Computed values

According to r²SCAN0, beta-Ba2TiO4 has a unit-cell parameter a of 6.126 angstrom, a b lattice parameter of 7.651 angstrom, a c lattice constant of 11.829 angstrom and a β angle of 117.43 deg.

When PbSO4 (Pnma) is measured, a = 8.48 Å (synchrotron powder XRD, on the paper's own axes). At the PBE level, anglesite (PbSO4) shows a unit-cell parameter a of 8.583 angstrom, a b lattice parameter of 5.535 angstrom and a c lattice constant of 7.143 angstrom.